Benchmark for hexagonal ScRuSi

### Lattice constant c
| source | value | notes |
|---|---|---|
| PBEsol | 3.332 Å | calculated |
| r2SCAN | 3.356 Å | calculated |
| lab | 3.423 Å | - |
| lab | 3.375 Å | hexagonal Fe2P-type (ZrNiAl-type), 300 K, powder XRD |

### Lattice constant a
| source | value | notes |
|---|---|---|
| PBEsol | 6.855 Å | calculated |
| r2SCAN | 6.895 Å | calculated |
| lab | 6.878 Å | hexagonal Fe2P-type (ZrNiAl-type), 300 K, powder XRD |